Simulation summary

At the SG4 level, HgGe3C2 (P3m1) (on the lattice of PbGe3C2) (remark: doubtful) shows a density of states within about 0.2 eV of the Fermi level of 0.382 states/eV per atom.
At the TPSS level, CaCuTe2 (P4/mmm) (on the lattice of CaAgTe2) shows a density of states within about 0.2 eV of the Fermi level of 0.625 states/eV per atom and a mean Fermi velocity of 4.226 10⁵ m/s.
According to DFT (PBEsol), Hf4TiAl3 (Fmmm) (+1.5% biaxial strain in the (001) plane) has a density of states within about 0.2 eV of the Fermi level of 1.016 states/eV per atom, an energy relative to the unstrained cell of 3.600 meV/atom and a mean in-plane stress, positive in tension of 2.397 GPa.
In the lab, RbMnBi (P4/nmm) shows an ordered moment of 4.24 μB (powder, for Mn, 4.2 K, neutron diffraction). At the rMS-RPBEl level, RbMnBi (P4/nmm) (remark: not the ground state) shows a density of states within about 0.2 eV of the Fermi level of 0.401 states/eV per atom, a spin polarisation near the Fermi level of -72.32 % and a largest spin moment on one atom of 4.390 μB.
According to v2-sregTM, Cr3HfCN3 (P4/mmm) has a density of states within about 0.2 eV of the Fermi level of 0.265 states/eV per atom, a spin polarisation near the Fermi level of 29.13 % and a largest spin moment on one atom of 2.721 μB.
At the WC level, HfRh (P4/mmm) shows a density of states within about 0.2 eV of the Fermi level of 0.947 states/eV per atom and a mean Fermi velocity of 5.085 10⁵ m/s.
At the vdW-DF-C09 level, Sc5IrIn4 (P4/mmm) (-1% biaxial strain in the (001) plane) shows a density of states within about 0.2 eV of the Fermi level of 0.865 states/eV per atom.
According to rev-vdW-DF2, ZrTeS2 (Pm) (+3% biaxial strain in the (001) plane, other dimensions held) has a density of states within about 0.2 eV of the Fermi level of 0.120 states/eV per atom, an energy relative to the unstrained cell of 12.93 meV/atom and a mean in-plane stress, positive in tension of 2.235 GPa.
At the BLYP+SOC level, Ru2FeNiAl4 (P4mm) shows a density of states within about 0.2 eV of the Fermi level of 0.685 states/eV per atom, a largest spin moment on one atom of 0.807 μB and a largest orbital moment on one atom, in size of 0.060 μB.
According to DFT (PBEsol), Sr2TiIrO6 (C2/m) (on the lattice of Sr2HfIrO6) has a density of states within about 0.2 eV of the Fermi level of 0.455 states/eV per atom, a shear modulus (Hill average) of 71.10 GPa, a Young's modulus (Hill average) of 181.9 GPa, a Poisson's ratio (Hill average) of 0.279, a longitudinal speed of sound in a polycrystal of 5.904 km/s and a transverse speed of sound in a polycrystal of 3.269 km/s.
According to r2SCAN meta-GGA, Nb2TaSiGe5 (C2) (+1.2% biaxial strain in the (001) plane) has a density of states within about 0.2 eV of the Fermi level of 0.355 states/eV per atom, an energy relative to the unstrained cell of 4.886 meV/atom and a mean in-plane stress, positive in tension of 4.029 GPa.
At the r2SCAN meta-GGA level, PdNb2Se6 (C2/m) (-0.5% biaxial strain in the (100) plane) shows a density of states within about 0.2 eV of the Fermi level of 0.152 states/eV per atom.
At the r2SCAN meta-GGA level, BaCaTa2O6 (P4/mmm) shows a density of states within about 0.2 eV of the Fermi level of 0.241 states/eV per atom.
According to BEEF-vdW, TaRuCoPt (Pmmm) has a density of states within about 0.2 eV of the Fermi level of 0.727 states/eV per atom and a mean Fermi velocity of 3.569 10⁵ m/s.
According to DFT (PBEsol), LiTiPb2O6 (R3) (-1.5% uniaxial strain along [1-100]) has a density of states within about 0.2 eV of the Fermi level of 0.283 states/eV per atom, an energy relative to the unstrained cell of 1.340 meV/atom and a uniaxial stress, positive in tension of -2.085 GPa.
According to DFT-LDA, InGa2Se4 (P-42m) (+2.4% biaxial strain in the (100) plane) has a density of states within about 0.2 eV of the Fermi level of 0.362 states/eV per atom, an energy relative to the unstrained cell of 1.743 meV/atom and a mean in-plane stress, positive in tension of 0.349 GPa.
According to r²SCAN+SOC, TiS (P63/mmc) has a density of states within about 0.2 eV of the Fermi level of 0.627 states/eV per atom and a mean Fermi velocity of 2.674 10⁵ m/s.
At the r2SCAN meta-GGA level, In2Cu3SnSb3 (Cm) shows a density of states within about 0.2 eV of the Fermi level of 0.442 states/eV per atom.
At the HSEsol+SOC level, Ru2IrO6 (P-3m1) shows a density of states within about 0.2 eV of the Fermi level of 0.243 states/eV per atom.
According to r2SCAN meta-GGA, Ru2NiAl2 (I4mm) (-2.4% uniaxial strain along [001]) has a density of states within about 0.2 eV of the Fermi level of 0.989 states/eV per atom, an energy relative to the unstrained cell of 4.490 meV/atom and a uniaxial stress, positive in tension of -4.562 GPa.
At the rev-vdW-DF2 level, AuCu I (+1.6% uniaxial strain along [110], other dimensions held) shows a density of states within about 0.2 eV of the Fermi level of 0.308 states/eV per atom, an energy relative to the unstrained cell of 2.289 meV/atom and a uniaxial stress, positive in tension of 2.894 GPa.
According to r²SCAN+rVV10, Ni3Au3Ga2 (Pmmm) has a density of states within about 0.2 eV of the Fermi level of 0.438 states/eV per atom.
According to DFT-LDA, AgIn6Bi (P4/mmm) has a density of states within about 0.2 eV of the Fermi level of 0.435 states/eV per atom.
At the SCAN level, Bi2RuTiO6 (C2/m) (at 16 GPa) shows a density of states within about 0.2 eV of the Fermi level of 0.289 states/eV per atom.
According to DFT (PBEsol), La3Cu2Zn4 (C2/m) (+1.2% shear strain between [100] and [010]) has a density of states within about 0.2 eV of the Fermi level of 0.765 states/eV per atom, an energy relative to the unstrained cell of 0.252 meV/atom and a shear stress of 0.319 GPa.
At the r²SCAN+rVV10 level, Nb6NiCu (Pm-3) shows a density of states within about 0.2 eV of the Fermi level of 1.268 states/eV per atom.
At the HSEsol+SOC level, V2ReS6 (Cm) (+1.5% uniaxial strain along [010], other dimensions held) shows a density of states within about 0.2 eV of the Fermi level of 0.299 states/eV per atom.
At the r²SCAN+D3(BJ) level, PtNO2F6 (Cmmm) (+1.6% uniaxial strain along [010]) shows a density of states within about 0.2 eV of the Fermi level of 0.552 states/eV per atom, a spin polarisation near the Fermi level of -94.75 %, a largest spin moment on one atom of 0.478 μB, an energy relative to the unstrained cell of 0.227 meV/atom and a uniaxial stress, positive in tension of 0.610 GPa.
At the DFT-LDA level, Al5As4Sb (R-3m) (remark: doubtful) shows a density of states within about 0.2 eV of the Fermi level of 0.307 states/eV per atom.
According to r2SCAN meta-GGA, UNi2P2 (P4/nmm) has a density of states within about 0.2 eV of the Fermi level of 0.605 states/eV per atom, a spin polarisation near the Fermi level of 38.01 % and a largest spin moment on one atom of 2.077 μB.
At the SCAN level, Ti3TaIn2C2 (P3m1) shows a density of states within about 0.2 eV of the Fermi level of 0.355 states/eV per atom.
According to HSE06 hybrid DFT, palladium silicide (P-62m) (-1.5% uniaxial strain along [11-20]) has a density of states within about 0.2 eV of the Fermi level of 0.165 states/eV per atom, an energy relative to the unstrained cell of 1.123 meV/atom and a uniaxial stress, positive in tension of -1.702 GPa.